Calculated properties

With PBEsol, we obtain for monoclinic In₄Ga₃As₃Sb₄ in Cm, No. 8 (pressurized to 4.5 GPa) a mean atomic volume of 27.1 A^3/atom.

With LAK, we obtain for In3PAsSb in P3m1 a mean atomic volume of 31.2 A^3/atom.

In experiments on Be4TeO7 (F-43m), the volume is 9.06 Å³/atom (diffraction). Calculations on cubic Be₄TeO₇ in F4̄3m, No. 216 with r²SCAN yield a mean atomic volume of 9.1 A^3/atom.

With MACE-MPA-0 (machine-learned potential), we obtain for tetragonal Ru₂PtNi in P4mm, No. 99 (ε_biax = -1.2% in the (001) plane) a mean atomic volume of 13.5 A^3/atom.